Compound  Space group  System  Method  Remark  Result  measured
Al7P2As3Bi2  R3m, no. 160  -  PBEsol  -  volume 24.4 Å³ per atom  -
NbVO4  P21/m, no. 11  -  SCAN  -  largest atomic spin magnetic moment 1.616 Bohr magnetons  -
Sn9Ge3Si8  C2, no. 5  uniaxial strain ε = -1% along [001]  r²SCAN  -  a 5.998 angstrom; lattice parameter b 30.04 angstrom; c 5.921 angstrom; D_calc 4.703 g/cc; average distance from each atom to its closest neighbor 2.544 angstrom; minimum distance from Si to its nearest neighbors 2.443 angstrom  -
SnPb3S2Se2  Pmm2, no. 25  uniaxial strain ε = +1% along [100]  PBEsol  -  volume 26.6 Å³ per atom  -
CuPt4NiCo4  Cm, no. 8  pressurized to 6 GPa  HSE12s  -  calculated band gap E_g 0.00 eV  -
CuMn3Ag2  Pm  -  r²SCAN  -  volume 15.3 Å³ per atom  -
RuY2LiO6  C2/m, no. 12  pressurized to 5 GPa  r²SCAN  -  net spin moment 0.30 Bohr magnetons per atom  -
TaNbSe  P4mm  -  rVV10  -  volume 19.8 Å³ per atom  -
Sr2MgCl6  C2/m  -  LDA  doubtful: it includes the strain energy of another functional's geometry  enthalpy of formation -2.45 eV per atom  -
Li3SbS4  I4/mmm  at 6 GPa  r²SCAN  -  a 5.078 angstrom; c 9.916 angstrom; D_calc 3.517 g/cc; average distance from each atom to its closest neighbor 2.453 angstrom; minimum distance from Li to its nearest neighbors 2.479 angstrom; longest Li–X distance (X = first-shell neighbor) 2.567 angstrom  -
ZnCu6O8  Fm-3m, no. 225  -1.5% strain along [111], no Poisson relaxation  LDA  -  density of states N(E) averaged over approximately E_F ± 0.4 eV 0.466 states/eV per atom  -
IrTi8  I4/mmm, no. 139  -  LDA  -  density of states N(E) averaged over approximately E_F ± 0.2 eV 1.802 states/eV per atom  -
NaNbO3 (sodium niobium oxide)  Pm-3m, no. 221  -  PBEsol  -  calculated band gap E_g 1.64 eV  band gap 3.29 eV (cubic perovskite)
SnCu2SeTe2  Cmc21, no. 36  -  SevenNet-0 (machine-learned potential)  -  enthalpy of formation -0.21 eV per atom  -
C4H4Br2HgN2  C2/c, no. 15  -  HSE06+D3(BJ)  -  volume 14.1 Å³ per atom  volume 14.99 Å³/atom (293 K, diffraction)
PbSi2Ge3  C222, no. 21  -  PBEsol  -  enthalpy of formation 0.16 eV per atom  -
Ge2Si  I4/mcm, no. 140  -  PBEsol  -  calculated band gap E_g 0.00 eV  -
ZnPb3S4  P4/mmm, no. 123  -  r²SCAN  doubtful  average electron effective mass 0.29 m_0  -
GaAlTi4  Cmmm, no. 65  -  LDA  -  volume 15.6 Å³ per atom  -
Si4Ge3Sn  Pmm2, no. 25  biaxially strained by +4.5% in the (010) plane, cell otherwise fixed  PBEsol  without LO-TO splitting  highest Γ-point phonon frequency 364 1/cm  -
Mo2W2RuTa  I4/mmm, no. 139  -  HSEsol  -  density of states N(E) averaged over approximately E_F ± 0.4 eV 0.718 states/eV per atom  -
Ag2Pd3  P4/mmm, no. 123  biaxially strained by +2% in the (001) plane, cell otherwise fixed  PBEsol  -  density of states N(E) averaged over approximately E_F ± 0.2 eV 0.873 states/eV per atom; strain energy 12.68 meV/atom; direction-averaged in-plane stress σ_ip (positive for tension) 6.137 GPa  -
wurtzite cadmium telluride  -  +2.4% shear deformation between [11-20] and [1-100]  DSH  -  calculated band gap E_g 1.65 eV  CdTe (P63mc): band gap 1.47 eV (film, UV-Vis absorption)
Al2CuS3I  Cm, no. 8  uniaxial strain ε = +1.5% along [100]  HSE06  -  volume 22.9 Å³ per atom  -
Ru3HfSi4  Pm, no. 6  -  SOGGA  doubtful: it includes the strain energy of another functional's geometry  enthalpy of formation -0.58 eV per atom  -
BiInBa6Sb  P-6, no. 174  -  PBEsol  -  enthalpy of formation -0.69 eV per atom  -
NbMoSe2Te2  P3m1, no. 156  -  rVV10  -  density of states N(E) averaged over approximately E_F ± 0.2 eV 0.602 states/eV per atom  -
FeLiBr2I2  C2, no. 5  ε_biax = -1.5% in the (001) plane  HSE06  -  a 8.994 angstrom; lattice parameter b 11.04 angstrom; c 6.394 angstrom; D_calc 3.412 g/cc; average distance from each atom to its closest neighbor 2.453 angstrom; minimum distance from I to its nearest neighbors 2.549 angstrom  -
IrRu2O6  P-3m1, no. 164  -  rMS-RPBEl  -  enthalpy of formation -0.48 eV per atom  -
Al4NiRh2  R-3m, no. 166  ε_biax = -1.5% in the (0001) plane  r²SCAN  -  volume 13.9 Å³ per atom  -
Ag3TeSe4  C2/m  -  r²SCAN  -  density of states N(E) averaged over approximately E_F ± 0.4 eV 0.425 states/eV per atom; E − E(C2/m order, 42% unlike pairs) 0.004 meV/atom  -
Al3InP3N  Pmm2, no. 25  -  MS2  -  volume 18.3 Å³ per atom  -